Calculated properties

- antiperovskite Ba$_{3}$SnO (Pm-3m), ε_[001] = +1.5%, uniaxial: r²SCAN volume per atom 33 Å^3/atom; vs observed: unstrained Ba3SnO (Pm-3m): volume 32.34 Å³/atom (diffraction)
- TaRu4Ge3 (I4/mmm): r²SCAN formation energy per atom -0.3 eV/atom
- monoclinic MgGa$_{2}$Te$_{4}$ (C2): revTPSS volume per atom 32 Å^3/atom
- rhombohedral Sr$_{2}$BiSbO$_{6}$ (R-3), pressurized to 4 GPa: PBEsol electron effective mass m* 0.49 m₀
- tetragonal ordered In$_{0.6}$Ga$_{0.4}$P$_{0.8}$As$_{0.2}$ (I-4m2), pressurized to 3 GPa: PBEsol harmonic average of the effective mass of holes over crystal directions 0.144 m₀
- antiferrodistortive strontium titanate, (110) biaxial strain, ε$_{∥}$ = +1.5%, ε$_{⊥}$ = 0: r²SCAN strain energy 6.752 meV atom⁻¹, direction-averaged in-plane stress σ$_{ip}$ (positive for tension) 6.255 GPa
- monoclinic Ru$_{4}$Cu$_{3}$Al$_{3}$ (Cm), +1.6% equibiaxial strain in (001): r²SCAN volume per atom 13 Å^3/atom
- ScHf2VC4 (P2/m): mBEEF density of states within about 0.2 eV of the Fermi energy 0.172 states/eV per atom